When Ba1 Ge1 Zn1 [#194] is calculated with GGA-PBEsol (remark: without LO-TO splitting), the highest zone-center phonon frequency is 193 cm-1.
When As4 B3 Sb1 [#115] is calculated with r²SCAN (remark: without LO-TO splitting), the highest zone-center phonon frequency is 734 cm-1.
When boron nitride (BN) [#42] (shear strain of +6.75% between the [001] and [100] directions) is calculated with rVV10 (remark: without LO-TO splitting), the highest zone-center phonon frequency is 1369 cm-1. As measured, unstrained BN (hexagonal layered (h-BN), P63/mmc) has a highest zone-centre phonon of 1365 cm⁻¹ (powder, Raman spectroscopy).
We ran PET-OMAD-S (machine-learned potential) on Sb2 Sc3 Se1 [#71] (uniaxial strain ε = -1.2% along [100]) (remark: without LO-TO splitting) and found that its highest zone-center phonon frequency is 249 cm-1.